| crystal | space group | case | observed | functional | remark | result |
|---|---|---|---|---|---|---|
| Ag<sub>3</sub>PSe<sub>4</sub> | Pmn2<sub>1</sub>, no. 31 | point defect Cr<sub>Ag</sub> (site 2 of 2), 1 in 12 | - | r2SCAN meta-GGA | - | unit-cell parameter a 7.956 Å; b lattice parameter 7.328 Å; unit cell dimension c 6.660 Å; mean dopant-site bond length (CN = 6) 2.804 Å; relative change in mean atomic volume -0.443 % |
| BaSr<sub>2</sub>Ag<sub>6</sub> | P6/mmm, no. 191 | (10-10)-oriented surface, 7.1 Å film | - | DFT-LDA | doubtful | vacuum work function 3.15 eV |
| Mg<sub>3</sub>Y<sub>2</sub> | P4/mmm, no. 123 | (110)-oriented surface, 5.3 Å film | - | r2SCAN meta-GGA | - | vacuum work function 3.57 eV |
| In<sub>2</sub>Sn<sub>5</sub> | Immm, no. 71 | - | - | r2SCAN meta-GGA | - | density of electronic states g(E) within roughly 0.2 eV on either side of the Fermi level 0.481 states/eV per atom |
| Sc<sub>2</sub>Pt<sub>2</sub>Ga<sub>3</sub>Al | Cm, no. 8 | - | - | DFT (PBEsol) | - | Debye temperature from elastic wave velocities 331.7 K |
| ZrTiTe<sub>4</sub> | P2/m, no. 10 | substitutional vanadium impurity at the zirconium site, 1 in 4 | - | r2SCAN+rVV10 | - | unit-cell parameter a 6.645 Å; b lattice parameter 3.848 Å; unit cell dimension c 6.687 Å; mean dopant-site bond length (CN = 6) 2.784 Å; relative change in mean atomic volume -2.005 % |
| Rb<sub>2</sub>PdH<sub>6</sub> | Fm-3m, no. 225 | point defect H<sub>i</sub>[0], 36-atom cell, from the pure elements | - | r2SCAN meta-GGA | - | E<sub>form</sub> 0.91 eV |
| Mn<sub>3</sub>V<sub>2</sub>PtC<sub>2</sub> | Cm, no. 8 | - | - | r2SCAN meta-GGA | doubtful | density of electronic states g(E) within roughly 0.4 eV on either side of the Fermi level 0.625 states/eV per atom; degree of spin polarisation around E<sub>F</sub> 2.70 %; Voigt–Reuss–Hill shear modulus 103.5 GPa; E<sub>VRH</sub> 237.8 GPa; largest atomic spin magnetic moment 2.770 μB; Poisson's ratio from the Hill-averaged bulk and shear moduli 0.149 |
| Cd<sub>4</sub>HgSe<sub>5</sub> | R3m, no. 160 | (11-20)-oriented surface, 8.6 Å film | - | DFT (PBEsol) | - | EA 4.47 eV |
| HfMoAs | P31m, no. 157 | point defect Sn<sub>As</sub> (9-fold site), 1 in 9 | - | DFT (PBEsol) | - | density of electronic states g(E) within roughly 0.4 eV on either side of the Fermi level 0.525 states/eV per atom |
| Au<sub>2</sub>In<sub>2</sub>SnSb | P-4m2, no. 115 | point defect Ge<sub>Sb</sub>, 1 in 4 | - | DFT-LDA | doubtful: it includes the strain energy of another functional's geometry | substitution energy 0.04 eV |
| SiO<sub>2</sub> | P1, no. 1 | point defect S<sub>O</sub> (site 8 of 8), 1 in 40 | - | r2SCAN meta-GGA | doubtful: the cell isn't fully relaxed | substitution energy 3.78 eV |
| YCuTe<sub>2</sub> | P2/m, no. 10 | point defect Ag<sub>Cu</sub>, 12.5% Ag | - | DFT (PBEsol) | - | calculated energy of the lowest unoccupied state relative to the highest occupied state 0.000 eV |
| BaTiO<sub>3</sub> | C222<sub>1</sub>, no. 20 | point defect Rb<sub>Ba</sub> (site 2 of 2), 1 in 6 | - | r2SCAN meta-GGA | - | total magnetization of the cell 1 μB; largest atomic spin magnetic moment 0.479 μB |
| HfPd<sub>3</sub> | R-3m, no. 166 | - | HfPd3 (P63/mmc): formation enthalpy = -354 kJ/mol (powder, direct synthesis calorimetry) | HSE06 hybrid DFT | doubtful: it includes the strain energy of another functional's geometry | formation enthalpy -1.03 eV per atom |
| KCaClBr<sub>2</sub> | Cmcm, no. 63 | (100)-oriented surface, 8.4 Å film | - | r2SCAN meta-GGA | - | IP 6.24 eV |
| rhombohedral perovskite KNbO<sub>3</sub> | - | - | - | MS-PBEl | - | calculated maximum bandgap in the neighbourhood of the Fermi energy 2.597 eV; calculated energy of the lowest unoccupied state relative to the highest occupied state 2.597 eV |
| AuSbTe<sub>2</sub> | Cmmm, no. 65 | point defect Te<sub>Sb</sub>[0], 32-atom cell, from the pure elements | - | AM05 | doubtful: it includes the strain energy of another functional's geometry | E<sub>form</sub> -0.06 eV |
| WRuGe<sub>2</sub> | Fm-3m, no. 225 | (110)-oriented surface, 6.5 Å film | - | r2SCAN+D3(BJ)-ATM | - | surface energy 1.36 J/m2 |
| TiTaV<sub>2</sub>O<sub>6</sub> | R3, no. 146 | point defect Ta<sub>V</sub>[0] (site 1 of 2), 40-atom cell | - | r2SCAN meta-GGA | doubtful | density of electronic states g(E) within roughly 0.4 eV on either side of the Fermi level 0.287 states/eV per atom; degree of spin polarisation around E<sub>F</sub> -35.67 %; total magnetization of the cell 14 μB; largest atomic spin magnetic moment 2.050 μB |
| Ti<sub>3</sub>Ni<sub>4</sub>As<sub>4</sub> | I-42m, no. 121 | point defect Ni<sub>Ti</sub>[0] (site 2 of 2), 33-atom cell, from the pure elements | - | HSE06 hybrid DFT | doubtful: it includes the strain energy of another functional's geometry | E<sub>form</sub> 3.29 eV |
| Co<sub>2</sub>PdNi<sub>5</sub> | R3m, no. 160 | - | - | PET-OMat-S (machine-learned potential) | - | single-crystal elastic constant C44 77.28 GPa; Poisson's ratio from the Hill-averaged bulk and shear moduli 0.291; polycrystalline longitudinal sound velocity 5.691 km s⁻¹; transverse sound velocity v<sub>t</sub> of the polycrystalline aggregate 3.092 km s⁻¹; Debye temperature from elastic wave velocities 455.3 K |
| TaTe4 | C2/c | Co substituting for Ta, 1 in 6 | - | PBEsol+SOC | doubtful: the moment doesn't fit the electron count, so bands are partly filled on this k-mesh | total magnetization of the cell 2.9 μB; largest atomic spin magnetic moment 1.716 μB; magnitude of the largest atomic orbital magnetic moment 0.055 μB |
| Sr<sub>4</sub>O<sub>3</sub>F<sub>2</sub> | C2/m, no. 12 | (010)-oriented surface, 3.6 Å film | - | HSE06 hybrid DFT | - | IP 4.10 eV |